Calculations on ordered Sn0.25Ge0.75O2 (Cmmm) (+1.2% uniaxial deformation along [010]) with GGA-PBEsol yield a lattice constant a of 6.358 Å, a lattice constant b of 6.506 Å, a lattice constant c of 5.930 Å, a density of 6.291 g/cm³, a mean distance to the nearest neighbour of 1.912 Å and a shortest distance from Ge to its first shell of neighbours of 1.882 Å.
With GGA-PBEsol, we obtain for Nb2VN3 (Immm) (at 3 GPa) a lattice constant a of 3.019 Å, a lattice constant b of 4.296 Å, a lattice constant c of 9.075 Å, a density of 7.867 g/cm³, a mean distance to the nearest neighbour of 2.109 Å and a shortest distance from V to its first shell of neighbours of 2.068 Å.
With r²SCAN, we obtain for fcc Pd (at a pressure of 3 GPa) a lattice constant a of 3.891 Å, a density of 11.99 g/cm³, a mean distance to the nearest neighbour of 2.752 Å, a shortest distance from Pd to its first shell of neighbours of 2.752 Å, a longest distance from Pd to its first shell of neighbours of 2.752 Å and a change in volume of -1.535 %. In experiments on Pd (Fm-3m) at ambient pressure, the density is 12 g/cm³ (near STP). In experiments on Pd (fcc, Fm-3m) at ambient pressure, a = 3.89 Å (298 K).
With GGA-PBE, we obtain for GaAlO3 (Cm) (biaxially strained by -0.5% in the (001) plane) a lattice constant a of 12.12 Å, a lattice constant b of 2.996 Å, a lattice constant c of 5.808 Å, a density of 4.691 g/cm³, a mean distance to the nearest neighbour of 1.840 Å and a shortest distance from O to its first shell of neighbours of 1.790 Å.
Calculations on ordered Mg0.25Zn0.75O (P3m1) (biaxially strained by +2.4% in the (11-20) plane) with GGA-PBEsol yield a lattice constant a of 3.286 Å, a lattice constant c of 10.60 Å, a density of 4.888 g/cm³, a mean distance to the nearest neighbour of 1.984 Å, a shortest distance from Mg to its first shell of neighbours of 1.972 Å and a longest distance from Mg to its first shell of neighbours of 2.009 Å.
With GGA-PBE, we obtain for cubic double perovskite Sr2ZnMoO6 (at a pressure of 7.5 GPa) a lattice constant a of 7.886 Å, a density of 5.857 g/cm³, a mean distance to the nearest neighbour of 2.095 Å, a shortest distance from Mo to its first shell of neighbours of 1.905 Å, a longest distance from Mo to its first shell of neighbours of 1.905 Å and a change in volume of -4.843 %.
With rVV10, we obtain for GeSiP2 (P3m1) (at 1 GPa) a lattice constant a of 3.603 Å, a lattice constant c of 8.171 Å, a density of 2.940 g/cm³, a mean distance to the nearest neighbour of 2.314 Å, a shortest distance from P to its first shell of neighbours of 2.271 Å and a longest distance from P to its first shell of neighbours of 2.413 Å.
With GGA-PBE, we obtain for LiBS2 (R3m) (at 6 GPa) a lattice constant a of 3.286 Å, a lattice constant c of 18.16 Å, a density of 2.402 g/cm³, a mean distance to the nearest neighbour of 1.944 Å, a shortest distance from B to its first shell of neighbours of 1.754 Å and a longest distance from B to its first shell of neighbours of 1.754 Å.
With GGA-PBE, we obtain for NaCl-type ScSe (+1.6% uniaxial deformation along [111]) a lattice constant a of 5.489 Å, a density of 4.980 g/cm³, a mean distance to the nearest neighbour of 2.744 Å, a shortest distance from Se to its first shell of neighbours of 2.744 Å, a longest distance from Se to its first shell of neighbours of 2.744 Å and a mean transverse strain of -0.588 %. When unstrained ScSe (NaCl type, Fm-3m) is measured, a = 5.398 Å (298 K).
With LDA, we obtain for Au2HgSn (P-6m2) (at a pressure of 1 GPa) a lattice constant a of 4.238 Å, a lattice constant c of 16.58 Å, a density of 13.78 g/cm³, a mean distance to the nearest neighbour of 2.778 Å, a shortest distance from Hg to its first shell of neighbours of 2.799 Å and a longest distance from Hg to its first shell of neighbours of 2.806 Å.
Calculations on Y3LuO6 (R3) with GGA-PBE yield a lattice constant a of 5.763 Å, a lattice constant c of 15.12 Å, a density of 6.160 g/cm³, a mean distance to the nearest neighbour of 2.224 Å, a shortest distance from Y to its first shell of neighbours of 2.231 Å and a longest distance from Y to its first shell of neighbours of 2.361 Å.
With GGA-PBE, we obtain for CrWCuGa (P4mm) (at a pressure of 12 GPa) a lattice constant a of 3.191 Å, a lattice constant c of 5.159 Å, a density of 11.67 g/cm³, a mean distance to the nearest neighbour of 2.505 Å and a mean distance from the W site to its 10 nearest neighbours of 2.621 Å.
Calculations on CuSe (P4/nmm) (+1.6% biaxial strain in the (001) plane) with PBE+D3(BJ) yield a lattice constant a of 3.768 Å, a lattice constant c of 5.164 Å, a density of 6.454 g/cm³, a mean distance to the nearest neighbour of 2.427 Å, a shortest distance from Cu to its first shell of neighbours of 2.427 Å and a longest distance from Cu to its first shell of neighbours of 2.665 Å. As measured, unstrained CuSe (klockmannite, P63/mmc) has a density of 6.128 g/cm³ (298 K, X-ray cell volume).
With GGA-PBE, we obtain for MgCd2Zn2O5 (R3m) a lattice constant a of 3.388 Å, a lattice constant c of 42.52 Å, a density of 5.422 g/cm³ and a mean distance to the nearest neighbour of 2.032 Å.
Calculations on ZrTi9Ge6 (Amm2) (+0.8% biaxial strain in the (010) plane) with GGA-PBEsol yield a lattice constant a of 5.220 Å, a lattice constant b of 13.19 Å, a lattice constant c of 7.520 Å, a density of 6.144 g/cm³, a mean distance to the nearest neighbour of 2.591 Å and a shortest distance from Zr to its first shell of neighbours of 2.657 Å.
Calculations on a 2D sheet of ordered Hg0.5Zn0.5Cl2 (uniaxially strained in-plane by +1.5%, normal to a shortest lattice vector) with GGA-PBE yield a lattice constant a of 3.769 Å, a lattice constant b of 6.650 Å, a mean distance to the nearest neighbour of 2.537 Å, a height between the outermost atoms of 2.880 Å, a shortest distance from Zn to its first shell of neighbours of 2.478 Å and a longest distance from Zn to its first shell of neighbours of 2.541 Å.
Calculations on ordered Hf0.5Ti0.5GeSi (F222) (biaxially strained by -1.2% in the (001) plane) with GGA-PBE yield a lattice constant a of 4.984 Å, a lattice constant b of 8.524 Å, a lattice constant c of 8.959 Å, a density of 7.467 g/cm³, a mean distance to the nearest neighbour of 2.648 Å and a shortest distance from Hf to its first shell of neighbours of 2.674 Å.
Calculations on La2MnNiO6 (Fm-3m) with GGA-PBE yield a lattice constant a of 7.744 Å, a density of 6.971 g/cm³ and a mean distance to the nearest neighbour of 2.074 Å.
With GGA-PBEsol, we obtain for BaMoP2O8 (C2/m) (biaxially strained by -0.8% in the (001) plane) a lattice constant a of 8.303 Å, a lattice constant b of 5.226 Å, a lattice constant c of 7.782 Å, a density of 4.175 g/cm³, a mean distance to the nearest neighbour of 1.677 Å and a shortest distance from O to its first shell of neighbours of 1.519 Å. Experimentally, BaMoP2O8 (C2/m) has a = 8.178, b = 5.278, c = 7.802 Å (2 K, high-resolution neutron powder diffraction, on the paper's own axes).
With PBE+U, we obtain for Eu4RuRh6Si6 (Im-3m) a lattice constant a of 8.466 Å.
With r²SCAN, we obtain for HfO2 (C2/m) a lattice constant a of 13.08 Å, a lattice constant b of 3.950 Å, a lattice constant c of 6.961 Å, a density of 8.137 g/cm³, a mean distance to the nearest neighbour of 1.984 Å and a β of the conventional cell of 107.1 °. In experiments on HfO2 (phase not stated), the density is 10.2 g/cm³.
Calculations on Y2InGaSe6 (P-6m2) (at 16 GPa) with GGA-PBEsol yield a lattice constant a of 4.174 Å, a lattice constant c of 14.96 Å, a density of 6.153 g/cm³, a mean distance to the nearest neighbour of 2.489 Å and a mean distance from the Se site to its first shell of neighbours of 2.547 Å.
With GGA-PBE, we obtain for Ti5Te4 (I4/m) (at 2 GPa) a lattice constant a of 10.12 Å, a lattice constant c of 3.684 Å, a density of 6.594 g/cm³, a mean distance to the nearest neighbour of 2.781 Å, a shortest distance from Ti to its first shell of neighbours of 2.765 Å and a longest distance from Ti to its first shell of neighbours of 2.930 Å. When Ti5Te4 (tetragonal, I4/m) at ambient pressure is measured, a = 10.164, c = 3.772 Å.
With r²SCAN, we obtain for KBiTi2O6 (Fm-3m) (at a pressure of 8 GPa) a lattice constant a of 7.685 Å, a density of 6.436 g/cm³, a mean distance to the nearest neighbour of 2.080 Å, a shortest distance from K to its first shell of neighbours of 2.717 Å, a longest distance from K to its first shell of neighbours of 2.717 Å and a change in volume of -3.717 %. Measurements on K0.5Bi0.5TiO3 (alloy, tetragonal, P4mm) at ambient pressure find a density of 5.77 g/cm³ (ceramic, 298 K, X-ray density, powder XRD Rietveld).
With GGA-PBE, we obtain for ordered Mg0.5Zn0.5O (P3m1) (biaxially strained by +1.5% in the (11-20) plane) a lattice constant a of 3.326 Å, a lattice constant c of 5.286 Å, a density of 4.050 g/cm³, a mean distance to the nearest neighbour of 2.005 Å, a shortest distance from O to its first shell of neighbours of 1.992 Å and a longest distance from O to its first shell of neighbours of 2.020 Å.
With GGA-PBE, we obtain for Sc3In2N5 (R-3m) (+0.75% biaxial strain in the (0001) plane) a lattice constant a of 3.288 Å, a lattice constant c of 39.19 Å, a density of 5.899 g/cm³, a mean distance to the nearest neighbour of 2.285 Å, a shortest distance from Sc to its first shell of neighbours of 2.264 Å and a longest distance from Sc to its first shell of neighbours of 2.297 Å.
With r²SCAN, we obtain for CdHgZn2S4 (P3m1) (+2% biaxial strain in the (0001) plane) a lattice constant a of 4.046 Å, a lattice constant c of 13.04 Å, a density of 5.137 g/cm³, a mean distance to the nearest neighbour of 2.420 Å, a shortest distance from Zn to its first shell of neighbours of 2.328 Å and a longest distance from Zn to its first shell of neighbours of 2.431 Å.
Calculations on ordered In0.5Ga0.5N (Cm) (-1.5% uniaxial deformation along [001]) with GGA-PBEsol yield a lattice constant a of 5.844 Å, a lattice constant b of 10.11 Å, a lattice constant c of 5.348 Å, a density of 6.701 g/cm³, a mean distance to the nearest neighbour of 1.990 Å and a shortest distance from N to its first shell of neighbours of 1.925 Å.
Calculations on Ti2CN (P-3m1) with r²SCAN yield a lattice constant a of 3.032 Å, a lattice constant c of 14.84 Å, a density of 5.132 g/cm³ and a mean distance to the nearest neighbour of 2.125 Å.
Calculations on magnesite (MgCO3) (R-3c) (+3% biaxial strain in the (0001) plane) with GGA-PBE yield a lattice constant a of 4.826 Å, a lattice constant c of 14.86 Å, a density of 2.803 g/cm³, a mean distance to the nearest neighbour of 1.476 Å, a shortest distance from C to its first shell of neighbours of 1.303 Å and a longest distance from C to its first shell of neighbours of 1.303 Å. Experimentally, unstrained MgCO3 (R-3c) has a density of 3.04 g/cm³ (298 K). Experimentally, unstrained MgCO3 (calcite type, R-3c) has a = 4.637, c = 15.023 Å.
With GGA-PBE, we obtain for TiNbSi4 (F222) a lattice constant a of 4.822 Å, a lattice constant b of 8.342 Å, a lattice constant c of 8.624 Å, a density of 4.846 g/cm³, a mean distance to the nearest neighbour of 2.550 Å and a shortest distance from Si to its first shell of neighbours of 2.531 Å.
With GGA-PBEsol, we obtain for YSc2Ga3N6 (P3m1) (at a pressure of 6 GPa) a lattice constant a of 3.123 Å, a lattice constant c of 14.95 Å, a density of 6.209 g/cm³, a mean distance to the nearest neighbour of 2.171 Å, a shortest distance from Sc to its first shell of neighbours of 2.191 Å and a longest distance from Sc to its first shell of neighbours of 2.219 Å.